Calculations on Sr2PdO3 in #71 with r²SCAN yield a maximum first-shell O–neighbour separation r_max of 2.053 Å.
Calculations on C15 SrPd2 with LAK yield a density of states N(E) averaged over approximately EF ± 0.2 eV of 0.335 states/eV per atom.
Calculations on Ag4SSe in Amm2 with GGA-PBE yield an atomic volume of 23.7 Å³ per atom.
Calculations on Si2CGe in Pmm2 (+4.5% shear strain between [100] and [001]) with r²SCAN yield a density of states N(E) averaged over approximately EF ± 0.2 eV of 0.111 states/eV per atom.
Calculations on ScInN2 in #166 (biaxial ε∥ = +1.2%, (0001) plane) with GGA-PBE yield a strain-induced change in total energy of 4.437 meV/atom and an average in-plane stress (tensile positive) of 4.679 GPa.
Calculations on BaCaF2Br2 in R3m with LAK yield a hole effective mass (harmonic mean over directions) of 1.868 m_0.
When unstrained MgSiO3 (R-3) is measured, the highest zone-centre phonon is 802 cm⁻¹ (powder, 293 K, Raman spectroscopy). With GGA-PBEsol, we obtain for MgSiO3 in #161 (uniaxial strain ε = -1.6% along [1-100]) (remark: without LO-TO splitting) a highest optical phonon frequency at Γ of 840 cm^-1.
Calculations on Mg4Zn3O7 in Cm (-1.5% uniaxial strain along [001]) with GGA-PBEsol yield a strain-induced change in total energy of 1.974 meV/atom and a uniaxial stress (tension positive) of -4.236 GPa.
With GGA-PBEsol, we obtain for NbMoCN in #156 a formation enthalpy of -0.56 eV/atom.
With r²SCAN, we obtain for CuIr2P2I2 in #216 (remark: doubtful) a density of states N(E) averaged over approximately EF ± 0.4 eV of 0.502 states/eV per atom.
With GGA-PBE, we obtain for a sheet of CdI2 a theoretical minimum direct band gap of 2.662 eV.
Calculations on TaV3O8 in #65 with PET-OMat-S (machine-learned potential) yield an atomic volume of 10.9 Å³ per atom.
With GGA-PBE, we obtain for a 2D form of SnBiSbSe4 (remark: doubtful) an electron affinity (EA) of 4.98 eV.
Calculations on NbWO5 in Amm2 with GGA-PBEsol yield an atomic volume of 13.4 Å³ per atom.
Calculations on HfSnO4 in #65 (biaxial ε∥ = -1%, (001) plane) with GW (G₀W₀@PBE) yield a theoretical minimum direct band gap of 4.050 eV.
Calculations on Ta2SiGe in #25 (uniaxial strain ε = +1% along [010]) with r²SCAN yield a density of states N(E) averaged over approximately EF ± 0.2 eV of 0.332 states/eV per atom, an average electron speed at the Fermi level of 7.356 10⁵ m/s, a strain-induced change in total energy of 0.907 meV/atom and a uniaxial stress (tension positive) of 1.729 GPa.
Measurements on unstrained LiCuVO4 (Imma) find a saturation moment per atom of 0.1643 μB (single crystal, in a saturating field, along c, 1.3 K, pulsed-field magnetisation). Calculations on distorted inverse spinel LiCuVO4 (-4.5% biaxial strain in (010), no Poisson relaxation) with GGA-PBEsol yield a net spin moment of 0.14 μB/atom.
With SCAN, we obtain for MnBiS2Cl in C2/m (+3% biaxial strain in the (001) plane, other dimensions held) a net spin moment of 1.00 μB/atom.
With DFT-LDA, we obtain for Ge2SbGaSe5 in #156 (remark: doubtful: it includes the strain energy of another functional's geometry) a formation enthalpy of -0.28 eV/atom.
With PBE0@PBE, we obtain for ZnSiO3 in Ibam (-2% biaxial strain in the (100) plane) a theoretical minimum direct band gap of 6.515 eV.
With PBE+D3(BJ), we obtain for W3ReS2Se6 in #6 a formation enthalpy of -0.55 eV/atom.
With PBE+D3, we obtain for Zn4P2S in #123 a formation enthalpy of -0.07 eV/atom.
Calculations on Ba2InReO6 in #225 with DFT-LDA (remark: doubtful: it includes the strain energy of another functional's geometry) yield a formation enthalpy of -2.48 eV/atom.
Experiment gives ZrSSe (P-3m1) a band gap of 1.46 eV (single crystal, n-type, approximate). With PBE0@PBE, we obtain for ZrSSe in #156 a theoretical VBM–CBM gap of 1.94 eV.